{"formula": "AlHf2N3Ti2", "sg": "P63/mmc, #194", "case": "+1% (0001) biaxial strain", "xc": "r2SCAN meta-GGA", "computed band gap [eV]": 0.00}
{"formula": "GaInNSb", "sg": "Pmc21, #26", "case": "+1% [001] uniaxial strain", "xc": "MS2", "computed band gap [eV]": 0.00}
{"formula": "AsNb4P3", "sg": "Pmm2, #25", "xc": "SCAN", "computed band gap [eV]": 0.00}
{"formula": "Ca2SbH", "sg": "P-6m2", "case": "at 6 GPa", "xc": "HSE06@PBE", "computed band gap [eV]": 2.10}
{"formula": "Ag4ClI3", "sg": "P3m1, #156", "case": "shear strain of +3% between the [1-100] and [0001] directions", "xc": "PBE+D3(BJ)", "computed band gap [eV]": 1.09}
{"formula": "Ge3S4Sn", "sg": "Pm, #6", "case": "-1% [100] uniaxial strain", "experimental value": "Ge0.75Sn0.25S (Pnma): band gap 1.4 eV (nanostructure, diffuse reflectance)", "xc": "optB88-vdW", "computed band gap [eV]": 0.43}
{"formula": "HfO6Sr2Zr", "sg": "P4/mcc, #124", "case": "+1.5% (001) biaxial strain", "xc": "RPBE", "computed band gap [eV]": 3.79}
{"formula": "AlInP2", "sg": "P-4m2, #115", "case": "-1% (001) biaxial strain", "experimental value": "Al0.5In0.5P (alloy, F-43m): smallest direct gap 2.61 eV (film, 6e+17 carriers per cm³, p-type cladding layer in laser structure, photoreflectance)", "xc": "PBEsol+D3", "computed band gap [eV]": 1.34}
{"formula": "lanthanum orthotantalate (LaTaO4)", "sg": "R-3m, #166", "xc": "PBE0@PBE", "computed band gap [eV]": 5.07}
{"formula": "AlB2-type HfB2", "sg": "P6/mmm", "experimental value": "band gap 0 eV (a metal, no gap)", "xc": "rev-vdW-DF2", "computed band gap [eV]": 0.00}
{"formula": "CaPd5", "sg": "P6/mmm", "xc": "DFT (PBE)", "computed band gap [eV]": 0.00}
{"formula": "tetragonal perovskite barium metatitanate", "case": "+1% (001) biaxial strain", "experimental value": "unstrained BaTiO3 (P4mm): band gap 3.23 eV", "xc": "HSE06 hybrid DFT", "computed band gap [eV]": 3.10}
{"formula": "cubic perovskite caesium lead bromide", "case": "-1% (111) biaxial strain", "xc": "HSE06 hybrid DFT", "computed band gap [eV]": 2.28}
{"formula": "Al3As2InP2", "sg": "P3m1, #156", "xc": "HSE06 hybrid DFT", "computed band gap [eV]": 1.58}
{"formula": "MnP-type nickel monogermanide", "case": "shear strain of +1.5% between the [001] and [100] directions", "xc": "DFT (PBEsol)", "computed band gap [eV]": 0.00}
{"formula": "Mg8S4Se3Te", "sg": "P3m1, #156", "xc": "DFT-LDA", "computed band gap [eV]": 0.91}
{"formula": "stishovite (silicon(IV) oxide)", "case": "shear strain of +3.6% between the [001] and [100] directions", "experimental value": "unstrained SiO2 (P42/mnm): optical gap 8.75 eV (single crystal, 290 K, optical absorption threshold)", "xc": "DFT (PBE)", "computed band gap [eV]": 4.99}
{"formula": "AlAsIn3P3", "sg": "P3m1, #156", "xc": "HSE06 hybrid DFT", "computed band gap [eV]": 1.28}
{"formula": "Mg2O6SiSn", "sg": "R3, #146", "case": "at the lattice parameters of Mg2GeSiO6", "xc": "DFT (PBEsol)", "computed band gap [eV]": 4.06}
{"formula": "K2Te", "sg": "Fm-3m", "xc": "GW (G₀W₀@PBEsol)", "computed band gap [eV]": 3.52}
{"formula": "MoS6Te2W3", "sg": "Pm, #6", "xc": "PBE0@PBE", "computed band gap [eV]": 1.77}
{"formula": "BInN2", "sg": "Cm, #8", "case": "+2% [010] uniaxial strain", "xc": "DFT (PBEsol)", "computed band gap [eV]": 0.20}
{"formula": "InN3ScY", "sg": "Imm2, #44", "case": "-2.4% (001) biaxial strain", "xc": "DFT-LDA", "computed band gap [eV]": 0.87}
{"formula": "Al2InO6Sc", "sg": "R3, #146", "case": "+1% (11-20) biaxial strain", "xc": "DFT (PBEsol)", "computed band gap [eV]": 3.44}
{"formula": "BrClLi6O2", "sg": "P4/mmm, #123", "case": "-1% (001) biaxial strain", "xc": "r2SCAN meta-GGA", "computed band gap [eV]": 5.29}
{"formula": "Mo3N4Zr", "sg": "P-3m1, #164", "case": "9 GPa", "xc": "DFT-LDA", "computed band gap [eV]": 0.00}
{"formula": "AgO2Sc", "sg": "I41/amd, #141", "experimental value": "AgO2Sc (R-3m): optical gap 3.8 eV (powder, diffuse reflectance)", "xc": "GW (G₀W₀@PBEsol)", "computed band gap [eV]": 1.14}
{"formula": "GeSi5W3", "sg": "Fmm2, #42", "case": "-1% [001] uniaxial strain", "xc": "r2SCAN meta-GGA", "computed band gap [eV]": 0.00}
{"formula": "Mo3S8W", "sg": "P-6m2, #187", "case": "-1.6% (0001) biaxial strain", "xc": "GFN1-xTB (tight binding)", "remark": "doubtful: it relaxed to a cell whose proportions differ from the given one's by over 8%", "computed band gap [eV]": 1.00}
{"formula": "corundum-type divanadium trioxide", "case": "+2% [1-100] uniaxial strain", "experimental value": "unstrained V2O3 (monoclinic, antiferromagnetic insulator, C2/c): band gap 0.75 eV (single crystal, optical conductivity)", "xc": "r2SCAN meta-GGA", "computed band gap [eV]": 0.00}
{"formula": "NbO6Sr2Ti", "sg": "P4/mmm, #123", "case": "ε = +1.6% along [001], all other strain components zero", "xc": "r2SCAN meta-GGA", "computed band gap [eV]": 0.00}
{"formula": "SbScSeTe2", "sg": "P21/m, #11", "case": "-4.5% (001) biaxial strain, out-of-plane dimension fixed", "xc": "HSE06 hybrid DFT", "computed band gap [eV]": 1.06}